DFT results

At the vdW-DF level, tetragonal CS2 (space group P4_2/mnm) (biaxially strained by +1.5% in the (001) plane) (remark: without LO-TO splitting) shows a highest-frequency Γ mode without LO–TO splitting of 1484 cm⁻¹. In experiments on unstrained CS2 (Cmce), the highest zone-centre phonon is 1530 cm⁻¹ (ATR infrared).
According to PET-MAD-S 1.6+D3(BJ) (machine-learned potential), orthorhombic C3H5I5NNb (space group Pna2_1) (remark: without LO-TO splitting) has a highest-frequency Γ mode without LO–TO splitting of 3110 cm⁻¹.
According to rVV10, monoclinic HfVPtS6 (space group Cm) (remark: without LO-TO splitting) has a highest-frequency Γ mode without LO–TO splitting of 343 cm⁻¹.
At the HISS level, hexagonal MoAu5 (space group P-62m) (remark: without LO-TO splitting) shows a highest-frequency Γ mode without LO–TO splitting of 175 cm⁻¹.